K2Cd(CN)4 (Fd-3m) was studied in AM05, where its elastic constant C33 equals 19.5 GPa, its elastic constant C44 equals 3.2 GPa and its elastic constant C66 equals 3.2 GPa.
CsCl-type LaAg was studied in r2SCANh, where its elastic constant C33 equals 81.2 GPa, its elastic constant C44 equals 23.3 GPa and its elastic constant C66 equals 23.3 GPa. Experimentally, it has a C44 of 20.9 GPa (270 K, elastic constant measurement).
Within r2SCAN+rVV10, β-gallium sesquioxide is found to have an elastic constant C33 of 359 GPa, an elastic constant C44 of 57.5 GPa and an elastic constant C66 of 98.9 GPa.
Yb2Ti2O7 (Fd-3m) was studied in PBE, where its elastic constant C33 equals 310 GPa, its elastic constant C44 equals 86.1 GPa and its elastic constant C66 equals 86.1 GPa.
Within PBE+U, filled skutterudite CeFe4P12 is found to have an elastic constant C33 of 339 GPa, an elastic constant C44 of 124 GPa and an elastic constant C66 of 124 GPa.
Within OFR2, hcp Hf (P63/mmc) is found to have an elastic constant C33 of 208 GPa, an elastic constant C44 of 57.8 GPa and an elastic constant C66 of 60.6 GPa. In experiments on it, the C33 is 196.9 GPa (α, hcp, single crystal, 298 K, adiabatic), the C44 is 55.7 GPa (hcp, 298 K) and the C66 is 52 GPa (hcp, single crystal, 298 K, contains 4.1 mass% Zr).
scandium orthoaluminate perovskite was studied in SCAN, where its elastic constant C33 equals 419 GPa, its elastic constant C44 equals 130 GPa and its elastic constant C66 equals 170 GPa.
Within optB88-vdW, 2H-molybdenum(IV) selenide (No. 194) is found to have an elastic constant C33 of 46.0 GPa, an elastic constant C44 of 13.2 GPa and an elastic constant C66 of 62.6 GPa. Experimentally, MoSe2 (P63/mmc) has a C33 of 54.9 GPa (femtosecond pump-probe), a C44 of 17.75 GPa (Raman spectroscopy) and a C66 of 71 GPa (single crystal, micro-Brillouin light scattering).
Ti2CS MAX phase was studied in PBE+D3, where its elastic constant C33 equals 381 GPa, its elastic constant C44 equals 183 GPa and its elastic constant C66 equals 126 GPa.
colquiriite-type lithium strontium hexafluoroaluminate was studied in HSEsol, where its elastic constant C33 equals 108 GPa, its elastic constant C44 equals 46.7 GPa and its elastic constant C66 equals 33.2 GPa.
elemental ruthenium was studied in HSE06, where its elastic constant C33 equals 754 GPa, its elastic constant C44 equals 222 GPa and its elastic constant C66 equals 230 GPa. As measured, Ru (P63/mmc) has a C33 of 624.2 GPa (hcp, single crystal, 298 K, adiabatic), a C44 of 189.2 GPa (hexagonal, single crystal, 293 K, ultrasonic) and a C66 of 187.5 GPa (hcp, 300 K).
Within LAK, rocksalt barium monoselenide is found to have an elastic constant C33 of 87.4 GPa, an elastic constant C44 of 17.0 GPa and an elastic constant C66 of 17.0 GPa.